{"formula": "Sr2TeI2", "sg": "P-3m1", "xc": "PET-MAD-S 1.6+D3(BJ) (machine-learned potential)", "formation enthalpy [eV/atom]": -2.17}
{"formula": "HfTiN2O", "sg": "I4mm", "xc": "BLYP+U", "remark": "without LO-TO splitting", "highest-frequency Γ mode without LO–TO splitting [cm^-1]": 762}
{"formula": "silica (SiO2)", "sg": "C2221", "xc": "PBEsol", "incompressibility [GPa]": 19, "measured": "SiO2 (P42/mnm): bulk modulus = 294 GPa (polycrystal, synchrotron X-ray P-V-T)"}
{"formula": "PdTe", "sg": "P42/mmc", "xc": "HSE06", "calculated band-gap energy [eV]": 0.00, "measured": "PdTe (P63/mmc): band gap = 0 eV (a metal, no gap)"}
{"formula": "Sn7C", "sg": "Pmm2", "case": "-0.75% strain applied along the [001] axis", "xc": "PBEsol", "mean atomic volume [A^3/atom]": 29.0}
{"formula": "Zr2TiS3H3Br3", "sg": "Cm", "xc": "rev-vdW-DF2", "formation enthalpy [eV/atom]": -1.32}
{"formula": "Nb4Cu3", "sg": "P6/mmm", "xc": "HSE06", "incompressibility [GPa]": 175}
{"formula": "Y3Ru2Pt", "sg": "P4/mmm", "xc": "r2SCAN", "remark": "doubtful", "ωp (basal plane) [eV]": 4.218}